C10H4ClMnO4S (P-1): calculated and measured properties

Volume. Calculations give 12.98 Å³/atom with rVV10, 12.78 Å³/atom with r²SCAN+rVV10 and 12 Å³/atom with LDA. Measurements give 13.38 Å³/atom (133 K, diffraction).